crystal; space group; system; method; remark; result; lab value
Ti4AlC2Se; P-6m2; -; r²SCAN; -; "a-axis length 3.164 Å; lattice parameter c 12.66 Å; mass per unit volume 4.863 g cm⁻³; mean nearest-neighbour distance 2.292 Å"; -
Cr₂Ru; Fd3̄m, cubic; under an applied pressure of 3 GPa; r²SCAN; -; "a-axis length 6.585 Å; mass per unit volume 9.542 g cm⁻³; mean nearest-neighbour distance 2.462 Å; shortest Ru–neighbor distance in the first coordination shell 2.730 Å; largest Ru–ligand distance in the first coordination shell 2.851 Å; volume change -0.994 %"; -
C₂N₂S₂Se; Pnma, orthorhombic; (001) in-plane biaxial strain of +1.2%; r²SCAN+D3(BJ); -; "a-axis length 9.763 Å; b lattice parameter 13.06 Å; lattice parameter c 4.261 Å; mass per unit volume 2.385 g cm⁻³; mean nearest-neighbour distance 1.462 Å; shortest C–neighbor distance in the first coordination shell 1.163 Å"; C2N2S2Se (Pnma): a = 9.87, b = 13.03, c = 4.44 Å (diffraction, on the paper's own axes)
Ba3Al2In4; C2/m; -; r²SCAN; -; "a-axis length 12.38 Å; b lattice parameter 5.023 Å; lattice parameter c 9.737 Å; mass per unit volume 5.255 g cm⁻³; mean nearest-neighbour distance 3.068 Å; β (conventional cell) 105.0 °"; -
LaBi₂O₄I; P4/mmm, tetragonal; -; r²SCAN; -; "a-axis length 4.011 Å; lattice parameter c 9.775 Å; mass per unit volume 7.895 g cm⁻³; mean nearest-neighbour distance 2.471 Å"; a = 4.001, c = 9.656 Å (diffraction)
TiSnTaS6; R3; +1.6% biaxial strain in the (0001) plane; r²SCAN+D3(BJ); -; "a-axis length 6.288 Å; lattice parameter c 17.11 Å; mass per unit volume 4.590 g cm⁻³; mean nearest-neighbour distance 2.427 Å; shortest S–neighbor distance in the first coordination shell 2.403 Å; largest S–ligand distance in the first coordination shell 2.629 Å"; -
Mg₃Hg₄Se₂Te₅; R3m, rhombohedral; under uniaxial strain of -1.6% in the [0001] direction; HSE; -; "a-axis length 4.543 Å; lattice parameter c 75.84 Å; mass per unit volume 6.141 g cm⁻³; mean nearest-neighbour distance 2.730 Å; shortest Te–neighbor distance in the first coordination shell 2.772 Å; largest Te–ligand distance in the first coordination shell 2.834 Å"; -
Pb₂Cd₂SnSe₅; R3m, rhombohedral; -; GGA-PBEsol; -; "a-axis length 4.177 Å; lattice parameter c 101.3 Å; mass per unit volume 7.505 g cm⁻³; mean nearest-neighbour distance 2.907 Å"; -
C₆H₁₈SSi₂; C2/c, monoclinic; -; HSE06+D3; -; "a-axis length 18.40 Å; b lattice parameter 5.646 Å; lattice parameter c 11.45 Å; mass per unit volume 1.099 g cm⁻³; mean nearest-neighbour distance 1.188 Å; β (conventional cell) 115.0 °"; -
HfNbS₄; P3̄m1, trigonal; -; r²SCAN+rVV10; -; "a-axis length 3.510 Å; lattice parameter c 23.54 Å; mass per unit volume 5.286 g cm⁻³; mean nearest-neighbour distance 2.509 Å; shortest Hf–neighbor distance in the first coordination shell 2.515 Å; largest Hf–ligand distance in the first coordination shell 2.516 Å"; -
VSn₂Se₆; P3̄1m, trigonal; -; r²SCAN+rVV10; "not the ground state; doubtful"; "a-axis length 6.545 Å; lattice parameter c 5.927 Å; mass per unit volume 5.756 g cm⁻³; mean nearest-neighbour distance 2.554 Å"; -
PbCdSn₄S₆; P2/m, monoclinic; under an applied pressure of 6 GPa; r²SCAN; -; "a-axis length 6.957 Å; b lattice parameter 3.989 Å; lattice parameter c 9.642 Å; mass per unit volume 6.123 g cm⁻³; mean nearest-neighbour distance 2.771 Å; shortest S–neighbor distance in the first coordination shell 2.726 Å"; -
Cu₅Al₂; I4/mmm, tetragonal; under an applied pressure of 2.5 GPa; r²SCAN; -; "a-axis length 2.968 Å; lattice parameter c 19.09 Å; mass per unit volume 7.340 g cm⁻³; mean nearest-neighbour distance 2.496 Å"; -
Pd₅NiGe₄; Pm, monoclinic; under uniaxial strain of +1.5% in the [100] direction; r²SCAN; -; "a-axis length 6.657 Å; b lattice parameter 3.189 Å; lattice parameter c 7.335 Å; mass per unit volume 9.399 g cm⁻³; mean nearest-neighbour distance 2.449 Å; shortest Pd–neighbor distance in the first coordination shell 2.457 Å"; -
ordered In₀.₆₂₅Ga₀.₃₇₅As₀.₆₂₅Sb₀.₃₇₅; R3m, rhombohedral; (0001) in-plane biaxial strain of -2.4%; r²SCAN; -; "a-axis length 4.226 Å; lattice parameter c 86.42 Å; mass per unit volume 5.676 g cm⁻³; mean nearest-neighbour distance 2.587 Å; shortest As–neighbor distance in the first coordination shell 2.458 Å; largest As–ligand distance in the first coordination shell 2.655 Å"; -
Li₃SbS₃; R3̄, rhombohedral; (0001) in-plane biaxial strain of -2%; r²SCAN; -; "a-axis length 6.968 Å; lattice parameter c 20.39 Å; mass per unit volume 2.774 g cm⁻³; mean nearest-neighbour distance 2.432 Å; shortest S–neighbor distance in the first coordination shell 2.420 Å; largest S–ligand distance in the first coordination shell 2.501 Å"; -